optB86b-vdW predicts that Bi2InAlSe6 [R3m] has a volume of 26.1 Å³/atom.
r2SCAN+rVV10 gives AgSn6As2P [R-3m] a volume of 24.4 Å³/atom.
r2SCAN meta-GGA predicts that BeTh3Si3H2 [P-62m, #189] has a volume of 19.5 Å³/atom.
r2SCAN+rVV10 predicts that monoclinic BiBaO3 [C2/m, #12] has a volume of 16.4 Å³/atom. In experiments on it, the volume is 16.51 Å³/atom (diffraction).
r2SCAN meta-GGA predicts that CaCuSi [P63/mmc] has a volume of 20.1 Å³/atom.
r2SCAN meta-GGA predicts that Ag3Pd [Pm-3m, #221] has a volume of 16.6 Å³/atom.
r2SCAN+rVV10 gives Ra3B2Se6 [R-3c, #167] a volume of 31.5 Å³/atom.
HSE06+D3 predicts that BiBaLi [Pnma, #62] has a volume of 29.7 Å³/atom.